crystal & space group & case & experiment & method & remark & result \\
\hline
B20 CoSi & P213 & - & bulk modulus = 207 GPa & r²SCAN, Reuss's bound at 300 K & - & bulk modulus (Reuss bound) at room temperature calculated with r²SCAN 234.4 GPa \\
MgCrF6 & R-3 & - & - & r²SCAN+U & without scattering by spins & lattice thermal conductivity along the a axis at room temperature from the Boltzmann transport equation with r2SCAN+U 5.84 W/m·K; κ_lat,b (300 K, BTE, r²SCAN+U) 5.84 W/m·K; phonon thermal conductivity in the c direction at room temperature from the BTE with r2SCAN+U force constants 7.92 W/m·K; maximum directional κ_L at room temperature from the r2SCAN+U phonon Boltzmann transport equation 7.92 W/m·K; average lattice thermal conductivity of the isotopically pure crystal at room temperature (BTE, r2SCAN+U) 6.55 W/m·K \\
Sr₄Nb₃O₁₀ & I4/mmm & - & - & DFT-r2SCAN & - & formation energy -3.08 eV per atom \\
TaNb₁₂Al₃ & Pmmm & (101) facet & - & DFT-r2SCAN & - & WF 4.13 eV \\
SrPdGa₃ & Cmcm & - & - & DFT-r2SCAN & - & bandwidth of hyperbolic dispersion 0.00 eV; chroma C* 11; L* 82; redness (a*) -1; b* 11; minimum principal-axis plasma energy ħω_p,min 3.66 eV \\
MoIr₂ & Immm & - & - & DFT-r2SCAN & - & bandwidth of hyperbolic dispersion 0.00 eV; chroma C* 2; L* 84; redness (a*) 2; b* -1; minimum principal-axis plasma energy ħω_p,min 4.94 eV \\
SnWO4 & Pna21 & - & SnWO4 (Pnna): bulk modulus = 73.6 GPa (synchrotron powder XRD in a diamond-anvil cell) & DFT-r2SCAN & - & bulk modulus 78 GPa \\
L12 ScAl₃ & Pm3̄m & - & - & DFT-r2SCAN & - & spin polarization of the current (negative for minority spin) 0.00 %; lowest Drude plasma frequency in any crystal direction 5.94 eV; max. eigenvalue of the ω_p tensor 5.94 eV; resistivity scaling figure of merit ρ_0 × λ 13.2 10⁻¹⁶ Ω m²; resistivity–mean free path product along the most favorable axis 13.2 10⁻¹⁶ Ω m²; resistivity–mean free path product along the least favorable axis 13.2 10⁻¹⁶ Ω m² \\
Sr₃In₂P₄ & Pnnm & - & - & perturbation theory (r²SCAN) & - & high-frequency dielectric constant ε_∞ used in the AMSET calculation 8.5 \\
Zn2TeSe & P-4m2 & - & - & r²SCAN+rVV10 & - & lattice thermal conductivity along the most conductive direction at room temperature (BTE, r2SCAN) 13.47 W/m·K \\
SrAu₂Ga₂ & P4/nmm & (103) facet & - & DFT-r2SCAN & - & surface formation energy 0.81 J/m^2 \\
UHf₄N₆ & Cmcm & - & - & DFT-r2SCAN & - & atomic volume 12.4 Å3/atom \\
ScPd2Al3 & P6/mmm & - & - & DFT-r2SCAN & - & net spin moment 0.00 Bohr magnetons per atom \\
V₅Ru₂Os & I4/mmm & - & - & r²SCAN+rVV10 & - & net spin moment 0.00 Bohr magnetons per atom \\
ScIn₃S₆ & R3 & - & - & r²SCAN+rVV10 & - & bulk modulus 87 GPa \\
Ag₂HgSiSe₂S₂ & Pmn2₁ & - & - & r²SCAN+rVV10 with independent particles and HSE06's gap, where absorption reaches 1 per μm & 0.43 eV above the gap & photon energy at α = 1 × 10⁴ cm⁻¹ 1.55 eV \\
BiSbS₃ & Pnma & - & - & HSE06+D3 & - & calculated band-gap energy 1.78 eV \\
La₂Sn₂O₇ & Fd3̄m & - & - & DFT-r2SCAN & - & lattice thermal conductivity along the most conductive direction at room temperature (BTE, r2SCAN) 7.44 W/m·K \\
Nb₃Mo₃AlSn & Pmm2 & (100) facet & - & r²SCAN+rVV10 & - & surface formation energy 2.66 J/m^2 \\
SrCaCr(PO4)2 & P-1 & - & - & Boltzmann equation in r²SCAN+U & without scattering by spins & ratio of κ_ph along the most conductive direction to that along the least conductive (300 K, Boltzmann equation, r²SCAN+U) 1.50; lowest directional κ_L at room temperature (r2SCAN+U, phonon BTE) 1.62 W/m·K; average κ_lat (r2SCAN+U, 300 K) 2.04 W/m·K \\
BaZnPb & P6₃/mmc & (0001) facet & - & r²SCAN+rVV10 & - & WF 1.45 eV \\
Pr₂OS₂ & P2₁/c & - & - & r²SCAN+rVV10 & - & formation energy -2.90 eV per atom \\
Ga₃SiCN₃ & Pm & - & - & r²SCAN+rVV10 & without LO-TO splitting & maximum zone-center phonon frequency (no LO-TO splitting) 802 1/cm \\
RbAs & P2₁2₁2₁ & - & - & r²SCAN+rVV10 & - & net spin moment 0.00 Bohr magnetons per atom \\
orthorhombic Sr2Si & Pnma & carriers: both & - & PBEsol, with the gap widened to HSE06's & - & electronic dielectric constant with a scissor shift to the HSE06 band gap 13.5; static dielectric constant ε_0 with a scissor correction to the HSE06 gap 30.0 \\
Rh₂Sn₃S₃ & R3̄ & - & - & DFT-HSE06 & - & calculated direct band gap 1.08 eV \\
Ba₄ZnO & Cmcm & - & - & r²SCAN, with independent particles & - & k (film, λ = 193 nm) 0.78; film RI at 193 nm 0.88 \\
Tm₂Ta₃Si₄ & P2₁/c & - & - & DFT-r2SCAN & 4f moments left out & net spin moment 0.00 Bohr magnetons per atom \\
Pt₆Cd₂B & Fm3̄m & - & - & DFT-r2SCAN & - & mass per unit volume 16.98 g/cm³; energy above the convex hull of competing phases -66 meV per atom; E_coh 5.11 eV per atom; density of states at the Fermi level 0.52 per eV per atom \\
dolomite-type CaSn(BO₃)₂ & - & - & - & r²SCANh & - & electronic part of the relative permittivity (ε_el) 3.00; minimum optical phonon frequency at q = 0 174 1/cm; max. Gamma-point phonon frequency (incl. LO/TO splitting) 1418 1/cm \\
TiMoB₂ & Amm2 & (013) facet & - & DFT-r2SCAN & - & surface formation energy 3.61 J/m^2 \\
Ag₂GaBSe₄ & I4̄ & - & - & DD-r²SCANH with spin-orbit coupling & - & calculated band-gap energy 2.04 eV \\